{"compound": "cubic antiperovskite Ba3SnO", "system": "(001) plane strained biaxially by -1.5%", "method": "DFT-PBEsol", "strain energy [meV per atom]": 3.988, "mean in-plane stress σ∥ (positive = tensile) [GPa]": -1.416}
{"compound": "cubic Cs2KTiF6", "space_group": "Fm-3m", "system": "(111) plane strained biaxially by -0.75%", "method": "MS-PBEl", "remark": "doubtful: the cells may be in different spin or electronic states, so their differences needn't come from the stated change", "density of states within about 0.2 eV of the Fermi energy [states/eV per atom]": 0.559}
{"compound": "tetragonal Sr2ZrPtO6", "space_group": "I4/m", "method": "DFT (r2SCAN)", "remark": "doubtful", "electron effective mass [m0]": 0.43}
{"compound": "VSn4S6Se4", "space_group": "P3m1", "method": "HSE06+D3(BJ)", "density of states within about 0.4 eV of the Fermi energy [states/eV per atom]": 0.113, "spin polarization near the Fermi level [%]": 61.42, "highest spin magnetic moment among all atomic sites [Bohr magnetons]": 1.669}
{"compound": "cubic RbKZnS", "space_group": "F-43m", "method": "DFT-PBEsol", "remark": "doubtful", "ν_VRH": 0.286, "speed of sound (shear waves, polycrystal) [km s⁻¹]": 1.756, "elastic Debye temperature θD [K]": 189.2}
{"compound": "rhombohedral ordered Sn3.5Si2.5Pb", "space_group": "R3m", "method": "PET-OMAD-S (machine-learned potential)", "remark": "without LO-TO splitting", "highest-frequency Γ mode without LO–TO splitting [cm^-1]": 427}
{"compound": "orthorhombic Sb2InSn", "space_group": "Cmmm", "method": "DFT (r2SCAN)", "cell volume per atom [Å³/atom]": 28.6}
{"compound": "hexagonal Mo3Rh2Ni", "space_group": "P-6m2", "method": "DFT (r2SCAN)", "E_f [eV per atom]": 0.02}
{"compound": "monoclinic BaSrLaTaO6", "space_group": "Cm", "system": "-1.5% axial strain in the [001] direction", "method": "hybrid DFT (HSE06)", "distance from lanthanum to the furthest atom in its first coordination sphere [angstrom]": 2.413, "mean strain normal to the load axis [%]": 0.537}
{"compound": "orthorhombic HfV2C2", "space_group": "Immm", "method": "DFT (r2SCAN)", "cell volume per atom [Å³/atom]": 12.0}
{"compound": "Na3NbS2Se2", "space_group": "Cmm2", "method": "DFT-PBEsol", "B0 [GPa]": 8}
{"compound": "monoclinic PbCdSn2S4", "space_group": "P2/m", "method": "DFT (r2SCAN)", "cell volume per atom [Å³/atom]": 24.0}
{"compound": "rhombohedral BaMoF6", "space_group": "R-3", "system": "applied [11-20]–[0001] shear of +3.38%", "method": "DFT (r2SCAN)", "remark": "doubtful: the average over energy may be far from the value at the Fermi level itself, and can even change the other way", "density of states within about 0.2 eV of the Fermi energy [states/eV per atom]": 0.999}
{"compound": "tetragonal tungsten digermanide", "space_group": "I4/mmm", "system": "(110) in-plane biaxial strain of +2.4%, no out-of-plane cell relaxation", "method": "MS-PBEl", "density of states within about 0.2 eV of the Fermi energy [states/eV per atom]": 0.309, "mean Fermi velocity ⟨vF⟩ [10⁵ m/s]": 4.513}
{"compound": "half-Heusler NiMnSb", "space_group": "F-43m", "method": "WC", "net spin moment [μB per atom]": 1.33, "experiment": "saturation moment per atom 1.28 μB (C1b)"}
{"compound": "trigonal SrRuCoO6", "space_group": "P-31m", "method": "DFT-PBEsol", "cell volume per atom [Å³/atom]": 12.8}
{"compound": "trigonal NbPtS3Se", "space_group": "P3m1", "method": "rVV10", "cell volume per atom [Å³/atom]": 20.6}
{"compound": "tetragonal AgInAl2Te4", "space_group": "I-4", "method": "SG4", "density of states within about 0.2 eV of the Fermi energy [states/eV per atom]": 0.086}
{"compound": "TiSi2", "space_group": "P6422", "method": "PET-OMat-S (machine-learned potential)", "elastic stiffness c44 [GPa]": 71.05, "ν_VRH": 0.215, "longitudinal sound velocity vl (polycrystalline) [km s⁻¹]": 8.005, "speed of sound (shear waves, polycrystal) [km s⁻¹]": 4.821, "elastic Debye temperature θD [K]": 656.3, "experiment": "TiSi2 (Fddd): Poisson's ratio 0.24, longitudinal speed of sound 8.629 km/s (single crystal, Hill average of Nakamura's measured single-crystal elastic constants), transverse speed of sound 5.34 km/s (at room temperature, from the elastic constants, on a single crystal), Debye temperature 662 K (single crystal, calorimetric, T^3 term of the specific heat)"}
{"compound": "monoclinic benzene (C6H6)", "space_group": "P21/c", "method": "r²SCAN+D3(BJ)", "calculated Eg^dir [eV]": 4.619}
{"compound": "hexagonal Ta6FeP2", "space_group": "P-62m", "method": "DFT (r2SCAN)", "density of states within about 0.2 eV of the Fermi energy [states/eV per atom]": 0.658}
{"compound": "LiH3O2", "space_group": "C2/m", "system": "+0.75% biaxial strain in the (001) plane", "method": "r²SCAN+D4", "electron effective mass [m0]": 0.56}
{"compound": "LaNiBi2", "space_group": "P4/nmm", "method": "MS2", "remark": "doubtful: it includes the strain energy of another functional's geometry", "E_f [eV per atom]": -0.60}
{"compound": "tetragonal KSrBi", "space_group": "P4/nmm", "method": "TASK", "median optical excitation energy [eV]": 4.795}
{"compound": "trigonal Ni2In3", "space_group": "P-3m1", "system": "+1.2% axial strain in the [0001] direction", "method": "CHGNet 0.3.0 (machine-learned potential)", "cell volume per atom [Å³/atom]": 18.2, "experiment": "unstrained Ni2In3 (P-3m1): volume 17.65 Å³/atom (diffraction)"}
{"compound": "Ag2PtI3Br", "space_group": "Amm2", "system": "on the lattice of K2PtI3Br", "method": "PET-OMat-S (machine-learned potential)", "frequency of the lowest Γ-point optical mode (negative values denote imaginary frequencies) [cm^-1]": -44.95}
{"compound": "orthorhombic V5InC2", "space_group": "Immm", "system": "same cell size and shape as V5AlC2", "method": "HSEsol", "density of states within about 0.2 eV of the Fermi energy [states/eV per atom]": 0.312}
{"compound": "Cu3Te6BrCl2", "space_group": "P1", "method": "DFT-PBEsol", "cell volume per atom [Å³/atom]": 25.3}
{"compound": "monoclinic Sc2Hf2Pd9Pt3", "space_group": "C2/m", "method": "DFT-PBEsol", "cell volume per atom [Å³/atom]": 15.4}
{"compound": "hexagonal W3Co2Cu3", "space_group": "P-62m", "method": "DFT (r2SCAN)", "density of states within about 0.2 eV of the Fermi energy [states/eV per atom]": 0.911}
{"compound": "CaLuSi2", "space_group": "Amm2", "method": "DFT-PBEsol", "cell volume per atom [Å³/atom]": 20.9}
{"compound": "orthorhombic vanadium monotelluride", "space_group": "Cmcm", "method": "PBE0-1/3", "highest spin magnetic moment among all atomic sites [Bohr magnetons]": 2.498}